compound  space group  system  functional  remark  static dielectric constant  measured
In2LuAlSe5S  P1  -  r²SCAN  -  20.4  -
rhombohedral CaPdBi2O6  R3, #146  -  r²SCAN  -  40.6  -
trigonal Ba2MgF6  P-3m1, #164  -  GGA-PBEsol  -  14.5  -
CsRbLi2Zn2O4  C222  +1% uniaxial strain along [001]  r²SCAN  -  13.2  -
MgAs2O6  C2/m  -  r²SCAN  doubtful: two programs disagree under PBEsol  20.0  -
monoclinic In2ZrF6  C2/m, #12  -  r²SCAN  -  22.6  -
Bi4O7  P-1  -3% biaxial strain in the (100) plane  GGA-PBEsol  doubtful  34.7  -
β-BaZrP2O8  -  -  r2SCAN+D3(BJ)  -  12.2  -
orthorhombic ordered In0.25Ga0.75N  Pmm2, #25  -  r²SCAN  doubtful  11.0  -
rhombohedral Mg3Ta2O8  R-3m, #166  -  r²SCAN  -  7.8  -
rhombohedral Sc2YAlO6  R-3, #148  -  GGA-PBEsol  -  15.9  -
SrScInSnO6  R3  -  r²SCAN  -  12.9  -
monoclinic CaNb2O6  C2/m, #12  -1% biaxial strain in the (001) plane  GGA-PBEsol  -  15.2  unstrained CaNb2O6 (Pbcn): static permittivity = 22.8 (298 K, component 11, at 5-500 kHz)
monoclinic Rb2ThAu2Se4  C2/m, #12  on the lattice of Rb2ThAu2Te4  GGA-PBEsol  doubtful  14.2  -
TaBiO5  C2/c  -  GGA-PBEsol  doubtful  9.9  -
tetragonal ordered Rb0.5K0.5LiSe  P4mm, #99  -3% biaxial strain in the (110) plane  r2SCAN+D3(BJ)  -  7.2  -
Zn2HfO4  C2/m  -  r²SCAN  -  15.4  -
trigonal Na2SnF6  P-31m, #162  on the lattice of Na2TiF6  GGA-PBEsol  -  4.9  -
tetragonal CaBeF4  I4_1/a, #88  -  r²SCAN  -  7.0  -
9R perovskite BaSiO3  -  -  GGA-PBEsol  -  18.8  BaSiO3 (P212121): static permittivity = 11.1 (polycrystal, 92.4% dense, Hakki-Coleman resonator)
orthorhombic Ca2PN3  Cmc2_1, #36  -  GGA-PBEsol  -  11.6  -
hexagonal NaO  P6_3/mmc, #194  -  GGA-PBEsol  -  7.1  -
BaMgTe2  R3m  -  GGA-PBEsol  -  15.8  -
CsPbBr3  I4/mcm  +0.8% biaxial strain in the (110) plane  r²SCAN  -  24.3  unstrained CsPbBr3 (Pnma): static permittivity = 20.5 (MHz dielectric measurement)
Zn2CdTe3  Cmc21  -  GGA-PBEsol  doubtful  11.2  -
tetragonal Cs2PdH4  P4_2/mnm, #136  -  r²SCAN  -  5.8  -
monoclinic CuBOSe  Cc, #9  at 6 GPa  PBEsol+U  -  12.5  -
rhombohedral Be3MgSeTe3  R3m, #160  -  GGA-PBEsol  -  9.1  -
trigonal TlMgAlCl6  P312, #149  -  r²SCAN  -  8.4  -
monoclinic KAlSe2  C2, #5  -  GGA-PBEsol  -  8.3  -
cubic Na3TeO4Cl  P-43m, #215  -  GGA-PBEsol  -  7.8  -
tetragonal ordered ZnS0.75Se0.25  P-4m2, #115  at 8 GPa  r²SCAN  -  7.9  -